[GGA-PBEsol] tantalum niobium phosphide TaNbP2 (Pc) (remark: without LO-TO splitting): highest zone-center phonon frequency = 414 cm⁻¹
[PET-OMat-S (machine-learned potential)] magnesium tin nitride MgSnN2 (P3m1): elastic constant C44 = 49.96 GPa
[PET-OMat-S (machine-learned potential)] TiMoAlC (P-3m1), +2% biaxial strain in the (0001) plane (remark: without LO-TO splitting): highest zone-center phonon frequency = 625 cm⁻¹
[GGA-PBE] intermetallic Ru2Al9 (P2_1/c), at p = 3 GPa: density of states within about 0.4 eV of the Fermi level = 0.374 states/eV per atom
[GGA-PBEsol] lutetium tantalum oxide LuTaO4 (Pmn2_1): volume = 21 Å³ per atom [experiment: LuTaO4 (P2/c): volume = 11.92 Å³/atom (diffraction)]
[GW (G0W0@PBE)] tantalum niobium oxide TaNbO5 (Pm), uniaxial strain ∥ [100]: -1%: theoretical smallest direct gap = 3.661 eV
[GGA-PBE] CdBeSSe (P3m1): hole mass (harmonic mean over directions) = 0.383 m_e
[PET-OMat-S (machine-learned potential)] WSiC2 (P3m1): elastic constant C44 = 38.79 GPa
[LDA] tin lead oxide Sn3PbO4 (R3m), at p = 1 GPa: theoretical smallest direct gap = 1.343 eV
[SevenNet-0 (machine-learned potential)] iridium silver nitride IrAg3N (Pm-3m) (remark: without LO-TO splitting): highest zone-center phonon frequency = 423 cm⁻¹
[r²SCAN] intermetallic Hf2Cd (I4/mmm): volume = 22 Å³ per atom
[PBE+U] hafnium titanium oxide HfTi3O8 (Immm): energy relative to the Cmmm order = 1.137 meV/atom
[GGA-PBEsol] anatase (TiO2), (100) biaxial strain, ε∥ = -3%, ε⊥ = 0: theoretical band gap = 2.1 eV [experiment: unstrained TiO2 (anatase, I41/amd): band gap = 3.2 eV (bulk)]
[rVV10] TiGeSe4 (P2/m): volume = 23 Å³ per atom
[GGA-PBE] Li2TiMoO6 (P4/mmm): lowest optical phonon at the zone centre (negative if imaginary) = -317.3 cm⁻¹
[GGA-PBEsol] lanthanum nickel titanium oxide La2NiTi3O10 (I-4m2), under biaxial strain of +3% in the (110) plane: lattice constant a = 3.806 Å, lattice constant c = 26.58 Å, density = 5.527 g/cm³, mean distance to the nearest neighbour = 1.988 Å, shortest distance from O to its first shell of neighbours = 1.831 Å, longest distance from O to its first shell of neighbours = 1.964 Å
[PET-MAD-S 1.6 (machine-learned potential)] gallium aluminum nitride Ga2AlN3 (Cm), uniaxial strain ∥ [100]: +3%: energy relative to the unstrained cell = 9.150 meV/atom, uniaxial stress, positive in tension = 8.645 GPa
[LDA] In2B4N3P3 (P3m1) (remark: doubtful: it includes the strain energy of another functional's geometry): formation energy = 0.4 eV per atom
[vdW-DF] Cd3S2Se (P3m1), at p = 3 GPa: shear modulus (Hill average) = 10.87 GPa, Young's modulus (Hill average) = 30.84 GPa, elastic constant C11 = 83.93 GPa, elastic constant C12 = 54.89 GPa, elastic constant C13 = 49.70 GPa
[r²SCAN] CuPbF6 (P-1), +0.75% shear strain between [001] and [100]: largest spin moment on one atom = 0.848 μB
[GGA-PBEsol] indium lithium oxide InLiO (P4/mmm), at p = 2.5 GPa: change in volume = -3.150 %
[GGA-PBEsol] intermetallic GaPb (P6_3/mmc): resistivity times mean free path, ρλ (in the basal plane) = 11.39 10⁻¹⁶ Ω m², resistivity times mean free path, ρλ (along c) = 11.09 10⁻¹⁶ Ω m²
[LDA] NaMnBi (P4/nmm), -0.75% biaxial strain in the (110) plane: hole mass (harmonic mean over directions) = 0.287 m_e, largest spin moment on one atom = 3.702 μB [experiment: unstrained NaMnBi (P4/nmm): ordered moment = 4.5 μB (for Mn, give or take 0.1, at 16 K, by neutron diffraction)]
[rev-vdW-DF2] lead tin oxide Pb3SnO4 (Pm), under biaxial strain of +2% in the (001) plane: theoretical band gap = 1.6 eV